Calculated properties

According to evGW0@r2SCAN, InAlN2 (space group R3m, rhombohedral) (+1.6% biaxial strain in the (10-10) plane) has a computed lowest direct bandgap of 1.678 eV. Experiment gives Al0.5In0.5N (alloy, wurtzite, P63mc) an optical gap of 2.56 eV (film, sputtered on sapphire, degenerate n-type 10^20-10^21 cm-3, Burstein-Moss shifted).
At the DFT-LDA level, BaZnO2 (space group R-3m) shows a computed lowest direct bandgap of 3.057 eV.
According to HSE, SrAlGaB2O7 (space group R3, rhombohedral) (-3% biaxial strain in the (0001) plane) has a computed lowest direct bandgap of 6.142 eV, a strain energy per atom of 14.90 meV/atom and a mean in-plane stress (negative in compression) of -5.589 GPa.
According to HSE, Cs2GeF2Cl4 (space group I4/mmm, tetragonal) has a computed lowest direct bandgap of 4.563 eV.
According to DD-RSH-CAM, ScGaAl2N4 (space group Pm, monoclinic) (-1.5% biaxial strain in the (100) plane) has a computed lowest direct bandgap of 5.094 eV.
At the HSE level, CdAgGaSe2S (space group P1, triclinic) shows a computed lowest direct bandgap of 1.119 eV.
At the GW (G0W0@HSE06) level, GaAl5P6 (space group P-4m2, tetragonal) (at 2 GPa) shows a computed lowest direct bandgap of 2.441 eV.
According to DFT-LDA, LaPbO2Br (space group I4mm, tetragonal) has a computed lowest direct bandgap of 2.981 eV.
At the HISS level, SrCa4O5 (space group C2/m) (+0.8% biaxial strain in the (001) plane) shows a computed lowest direct bandgap of 6.345 eV.
At the r²SCAN level, Al4P2AsSb (space group P-42m, tetragonal) shows a computed lowest direct bandgap of 0.889 eV.
According to DD-r2SCANH, tetragonal BaO2 (-3% uniaxial strain along [100]) has a computed lowest direct bandgap of 5.133 eV.
At the DD-RSH-CAM level, beta-cristobalite SiO2 (space group I-42d, tetragonal) shows a computed lowest direct bandgap of 11.10 eV. Experiment gives SiO2 (P42/mnm) an optical gap of 8.75 eV (single crystal, 290 K, optical absorption threshold).
According to CAM-B3LYP+SOC, CsAgPo (space group P4/nmm, tetragonal) (+2% biaxial strain in the (001) plane) has a computed lowest direct bandgap of 2.447 eV, a strain energy per atom of 2.506 meV/atom and a mean in-plane stress (negative in compression) of 0.502 GPa.
According to HSE, SiGe (space group P63mc) has a computed lowest direct bandgap of 1.360 eV.
According to HSE, ScInGa2N4 (space group R-3m, rhombohedral) has a computed lowest direct bandgap of 3.061 eV.
At the HSE06+D3(BJ) level, SiS2 (space group P4_2/nmc, tetragonal) (on the lattice of GeS2) shows a computed lowest direct bandgap of 2.899 eV.